DFT results

formula & symmetry & case & theory & remark & mean atomic volume [A^3/atom] & experimental value \\
\hline
BaGa4Si3 & P4/mmm & - & PBEsol & - & 20 & - \\
Na2CuAg3Cl6 & C2 & -3.6% (100) biaxial strain & r2SCAN & doubtful: the cell's symmetry or starting geometry may have kept it from a lower structure & 25 & - \\
ZnS & P3m1 & -1% (10-10) biaxial strain & r2SCAN & - & 19 & unstrained ZnS (8-layer polytype, P63mc): volume = 19.71 Å³/atom (diffraction) \\
Cd4STeSe2 & Pc & - & HSE06 & - & 30 & - \\
Ba2MgZnGe2 & P-4m2 & - & PBEsol & - & 26 & - \\
In4C2SSe & I-4 & - & PET-OMAD-S (machine-learned potential) & - & 21 & - \\
Al2CO & P-4m2 & - & PBEsol & - & 11 & - \\
MgIn2SiN4 & I-42m & - & r2SCAN+D3(BJ)-ATM & - & 13 & - \\
HfZrRu2Sn2 & P-4m2 & - & HSE06 & - & 21 & - \\
Nb6CN5 & P-31m & - & rSCAN & - & 11 & - \\
BaCaN4 & C2 & -1% (001) biaxial strain & PBEsol & - & 15 & - \\
CaZn5S4Te2 & P3m1 & - & PBEsol & - & 23 & - \\
Hf2RhAu3 & P4mm & uniaxial strain ε = +0.5% along [110] & r2SCAN & - & 18 & - \\
Sr2Au3Pb & R-3m & - & PBEsol & - & 24 & - \\
Nb4Se7S & R3m & - & r2SCAN+D3(BJ) & - & 22 & - \\
InGaBi2 & P3m1 & - & r2SCAN & - & 35 & - \\
MgCu2SnSSe3 & Cm & - & SOGGA11-X & - & 24 & - \\
Sc3SeP2 & Immm & - & mBEEF & - & 19 & - \\
NaSrLaBr6 & P3 & - & r2SCAN & - & 29 & - \\
BaMg2As2O8 & R-3 & - & r2SCAN & - & 13 & - \\
InGaTe5 & Cmc21 & - & r2SCAN+D3(BJ) & - & 34 & - \\
rhombohedral LaAlO3 & R-3c & uniaxial strain ε = -1.6% along [0001] & PET-OMAD-S (machine-learned potential) & - & 11 & unstrained LaAlO3 (R-3c): volume = 10.85 Å³/atom (diffraction) \\
MgGaAl & I4mm & - & HSE06 & - & 18 & - \\
CaF2 & P42/mnm & - & PBEsol & - & 16 & CaF2 (Fm-3m): volume = 13.58 Å³/atom (diffraction) \\